Computed values

CMn2 (space group C2/m), spins up-down-up-down; WC (remark: doubtful: it includes the strain energy of another functional's geometry); E − E(FM start): 36.50 meV per Mn atom
Nb3Au (space group #223), -3.6% (001) biaxial strain; AM05; density of electronic states g(E) within roughly 0.2 eV on either side of the Fermi level: 1.339 states/eV per atom
MnFe9CoPt (space group I4/mmm), I4/mmm order with 100% unlike pairs; DFT-PBEsol; density of electronic states g(E) within roughly 0.4 eV on either side of the Fermi level: 1.006 states/eV per atom; degree of spin polarisation around E_F: 8.89 %; max. atomic spin moment m_s: 2.548 μB; energy difference ΔE with respect to the P4mm ordered configuration: 2.639 meV atom⁻¹
Sn3PtS7Te (space group #160); DFT-r2SCAN; ΔH_f: -0.42 eV atom⁻¹
Sr2PtCd3Ga4 (space group P-4m2), on the lattice of Sr2PtZn3Ga4; DFT-r2SCAN; density of electronic states g(E) within roughly 0.2 eV on either side of the Fermi level: 0.382 states/eV per atom
3R-AgScO2; GW (G0W0@PBE); calculated electronic band gap: 3.46 eV [observed: optical gap 3.8 eV (powder, diffuse reflectance)]
NaLiZnO2 (space group P3m1), -3.6% uniaxial strain along [0001]; vdW-DF; m_e*: 0.28 m₀
K2TaNbO6 (space group Cm), +1% uniaxial strain along [001]; DFT-r2SCAN; a: 5.651 angstrom; lattice constant b: 5.646 angstrom; c-axis length: 8.077 angstrom; ρ: 5.774 g/cc; average nearest-neighbor distance: 2.089 angstrom; minimum first-shell coordination distance d_min of O: 1.895 angstrom
Pb7SnS6Se2 (space group C2/m), -1% biaxial strain in the (100) plane; DFT-HSE06; calculated lowest direct band-gap energy E_dir: 0.616 eV; strain energy: 1.492 meV atom⁻¹; half-trace of the in-plane stress tensor (compression negative): -0.855 GPa
Sr2Cu2TiSe5 (space group C2/m); DFT-PBEsol; density of electronic states g(E) within roughly 0.2 eV on either side of the Fermi level: 0.218 states/eV per atom
Mg2Ti4CN (space group P-3m1); DFT-r2SCAN; a: 3.076 angstrom; c-axis length: 14.69 angstrom; ρ: 3.671 g/cc; average nearest-neighbor distance: 2.341 angstrom; minimum first-shell coordination distance d_min of N: 2.086 angstrom; longest N–X distance (X = first-shell neighbor): 2.086 angstrom
Sc4Co2Sn5 (space group C2/m); DFT-HSE06; density of electronic states g(E) within roughly 0.4 eV on either side of the Fermi level: 0.409 states/eV per atom